Calculated properties

Calculations on Nb2Co2GeGa [#26] with MACE-MPA-0 (machine-learned potential) (remark: without LO-TO splitting) yield a highest optical phonon frequency at Γ of 300 cm^-1.
With r2SCAN+D3(BJ), we obtain for H6SeSBr2 [#160] (-1% (0001) biaxial strain) (remark: doubtful: it relaxed to a cell whose proportions differ from the given one's by over 8%) a cell volume per atom of 15.5 Å³ per atom.
Calculations on PdAg2Zn2 [R-3m] with r2SCAN+SOC yield a cell volume per atom of 15.3 Å³ per atom.
With DFT-LDA, we obtain for Ge2ZnO2Cl2 [#12] a mh* (harmonic average over directions) of 1.789 m_e.
Calculations on Ti2CrCoPt2Al2 [#47] with PET-OMat-S (machine-learned potential) yield a cell volume per atom of 14.1 Å³ per atom.
Calculations on TaNb2Si2 [P4/mbm] (-0.8% biaxial strain in the (110) plane) with r²SCAN yield a cell volume per atom of 15.6 Å³ per atom.
With GGA-PBEsol, we obtain for Sc2TiNbGe2 [P-4m2] (-3% biaxial strain in the (001) plane) a cell volume per atom of 17.4 Å³ per atom.
Calculations on Pd3Co7 [#12] with EAM (force field) yield an incompressibility of 178 GPa.
With GGA-PBEsol, we obtain for Pb2SnSiP4 [#82] a cell volume per atom of 23.8 Å³ per atom.
Calculations on Mo2TiS2Se4 [#164] with r2SCAN+rVV10 yield a cell volume per atom of 20.0 Å³ per atom.
With r²SCAN, we obtain for TaPt [#221] a cell volume per atom of 16.9 Å³ per atom.
With r²SCAN, we obtain for cadmium dolomite (MgCdC2O6) ([11-20] axis strained uniaxially by -1.5%) an average transverse strain of 0.543 %.
Calculations on Sr4AuZn3 [#25] (-3% (001) biaxial strain, out-of-plane dimension fixed) with HSE (remark: doubtful) yield a strain energy of 11.80 meV/atom.
Calculations on ZnMnF6 [#149] with WC yield a cell volume per atom of 11.1 Å³ per atom.
With PET-OMat-S (machine-learned potential), we obtain for TaRuP [#62] a formation energy from the elements of -0.77 eV/atom.
As measured, CrB2 (P6/mmm) has an ordered moment of 0.5 μB (hexagonal C32 (AlB2-type), single crystal, for Cr, neutron scattering). Calculations on AlB2-type chromium diboride [#191] with HSE yield an electronic DOS in a window of about ±0.2 eV centered on the Fermi energy of 0.172 states/eV per atom, an electron spin polarization in an energy window around EF of 9.31 % and a maximum atom-resolved spin moment of 2.457 Bohr magnetons.
Calculations on BaCdGeS4 [P21/m] with mBJ yield an electron effective mass m* of 0.74 m_e.
Calculations on AgCu6Ge [#187] with HSE (remark: doubtful: it includes the strain energy of another functional's geometry) yield a formation energy from the elements of 0.02 eV/atom.
With r²SCAN, we obtain for SnGe4Se5 [#12] ([100] axis strained uniaxially by +1%) a cell volume per atom of 23.3 Å³ per atom.
With HSE, we obtain for WMn2AlB4 [#47] (remark: doubtful) a polycrystalline shear modulus in the Voigt-Reuss-Hill approximation of 127.9 GPa, a Hill Young's modulus EH of 282.5 GPa, an isotropic Poisson ratio (VRH) of 0.104, a longitudinal acoustic velocity (polycrystalline average) of 6.095 km/s, an isotropic aggregate VS of 4.052 km/s and a Debye temperature from elastic constants of 618.7 K.
With GGA-PBEsol, we obtain for As9Se4S2 [P-1] a cell volume per atom of 21.2 Å³ per atom.
With PET-OMat-S (machine-learned potential), we obtain for PbSnSTe [I-4m2] a cell volume per atom of 30.3 Å³ per atom.
Calculations on n-decane (C10H22) (P = 1.5 GPa) with non-SCC DFTB+LJ (tight binding) (remark: doubtful) yield a mh* (harmonic average over directions) of 7.976 m_e.
When K2HgCl4 (Pnma) is measured, the volume is 30.60 Å³/atom (diffraction). Calculations on K2HgCl4 [C2/m] with r²SCAN yield a cell volume per atom of 29.1 Å³ per atom.